Computed values

compound, symmetry, case, functional, remark, result, experiment
trigonal Mo4V5, No. 164, -, PET-OMat-S (machine-learned potential), -, volume 14.4 Å³/atom, -
LiI, P63/mmc, -, rev-vdW-DF2, -, bulk modulus K 22 GPa, "LiI (rock salt, Fm-3m): bulk modulus = 19.16 GPa (single crystal, 295 K, adiabatic, ultrasonic pulse)"
hexagonal Mg3Fe2Ce, No. 191, -, r2SCAN meta-GGA, -, magnetic moment per atom 0.24 Bohr magnetons per atom, -
monoclinic C4H7I2NS2, No. 9, at 5 GPa, HSE06+D3(BJ), -, volume 11.7 Å³/atom, "C4H7I2NS2 (Cc) at ambient pressure: volume = 15.58 Å³/atom (293 K, diffraction)"
Hf5Mn4Cu, P4/mmm, +1.2% uniaxial strain along [110], MACE-MPA-0 (machine-learned potential), -, "total energy per atom referenced to zero strain 1.239 meV atom⁻¹; σ (uniaxial, tension positive) 2.059 GPa", -
Lu2Pt2O7, Fd-3m, "-3.6% biaxial strain in the (111) plane, other dimensions held", HSE06 hybrid DFT, -, calculated bandgap 3.47 eV, -
monoclinic InAuGeSe2S2, No. 5, -, r2SCAN meta-GGA, -, volume 24.7 Å³/atom, -
hexagonal HgCaGe, No. 186, -, HSE06 hybrid DFT, -, calculated bandgap 0.00 eV, -
trigonal V4Ti3Nb2, No. 164, (0001)-plane biaxial strain: +1%, HISS, -, calculated bandgap 0.00 eV, -
triclinic Cs2Sb2TeSe3, No. 1, -, HSE06 hybrid DFT, -, formation energy per atom -0.74 eV/atom, -
gamma-Fe, -, -1% uniaxial strain parallel to [110], DFT-LDA, -, magnetic moment per atom 2.37 Bohr magnetons per atom, "Fe (fcc, Fm-3m): saturation moment per atom = 2.5 μB (film, metastable fcc, epitaxial, high-spin, lattice constant 3.65 A)"
orthorhombic N, No. 71, -, r2SCAN+D3(BJ), -, calculated bandgap 7.57 eV, "N2 (Pa-3): optical gap = 8.5 eV (film, 6 K, VUV absorption)"
orthorhombic MgCa2Se3, No. 71, -, SCAN+rVV10, -, directional harmonic mean hole mass ⟨1/m_h*⟩⁻¹ 0.429 m_0, -
AsN2F5, Immm, -, TASK, doubtful, directional harmonic mean hole mass ⟨1/m_h*⟩⁻¹ 6.228 m_0, -
monoclinic AgNaBeSiSe4, No. 5, -, HSE06 hybrid DFT, -, formation energy per atom -0.67 eV/atom, -
triclinic C10H6S2, No. 2, -, PET-OMat-S+D3(BJ) (machine-learned potential), -, volume 11.4 Å³/atom, "volume = 11.80 Å³/atom (298 K, diffraction)"
hexagonal ScI3, No. 176, starting from the P63 structure, SCAN+rVV10, doubtful: it includes the strain energy of another functional's geometry, relative energy E_rel (reference: P63/m structure) 0.01 meV atom⁻¹, -
rhombohedral Al4ZnAs4S, No. 160, -, MS2, -, effective mass of electrons 0.35 m_0, -
monoclinic Zn4CuAg, No. 12, -, r2SCAN+SOC, -, volume 14.0 Å³/atom, -
tetragonal Au5Ti3, No. 123, -, DFT-LDA, -, electronic density of states near the Fermi level (within about 0.2 eV) 0.962 states/eV per atom; highest spin moment of any atom 0.000 μ_B, -
Fe2Co3Pd2, C2/m, -, MACE-MPA-0 (machine-learned potential), -, formation energy per atom 0.05 eV/atom, -
monoclinic Hg2Ge2SeS, No. 11, -, DFT-LDA, doubtful: it includes the strain energy of another functional's geometry, total energy with respect to the Pmm2-ordered phase -18.26 meV atom⁻¹, -
monoclinic Cd2LuYP2O2, No. 10, -, BEEF-vdW, -, 50th-percentile optical transition energy 4.431 eV, -
cubic CoTi, No. 221, -, MACE-MPA-0 (machine-learned potential), not the ground state, volume 13.3 Å³/atom, -
triclinic MoW2Se3STe2, No. 1, "Cm ordering, 17% unlike pairs", DFT-LDA, doubtful: it includes the strain energy of another functional's geometry, energy difference ΔE with respect to the Cm arrangement having 42% dissimilar-atom pairs -9.371 meV atom⁻¹, -
Sn2Ge7Si, Cm, -, DFT (PBEsol), -, electronic density of states near the Fermi level (within about 0.2 eV) 0.033 states/eV per atom, -
rhombohedral AlInZn3Se6, No. 146, -, r2SCAN meta-GGA, -, calculated lowest direct band-gap energy E_dir 1.844 eV, -
trigonal Sn9Si2C, No. 156, -, GFN1-xTB (tight binding), -, volume 27.9 Å³/atom, -
trigonal PbBa2S3, No. 164, "P3m1 ordering, 33% unlike pairs", CAM-B3LYP, doubtful: it includes the strain energy of another functional's geometry, energy difference ΔE with respect to the P-3m1 arrangement having 33% dissimilar-atom pairs 0.017 meV atom⁻¹, -
tetragonal TaRb2SBr5, No. 107, lattice fixed to that of Cs2TaSBr5, DFT (PBEsol), -, calculated lowest direct band-gap energy E_dir 1.701 eV, -
tetragonal Ba2NaRbP2, No. 115, -, r2SCAN meta-GGA, -, directional harmonic mean hole mass ⟨1/m_h*⟩⁻¹ 1.261 m_0; Hill shear modulus 9.94 GPa; VRH-averaged elastic modulus E 26.54 GPa; C11 41.05 GPa; C12 25.30 GPa, -
rhombohedral AlGa3N3P, No. 160, -, DFT (PBEsol), without LO-TO splitting, highest phonon wavenumber at q = 0 (without LO–TO splitting) 588 cm^-1, -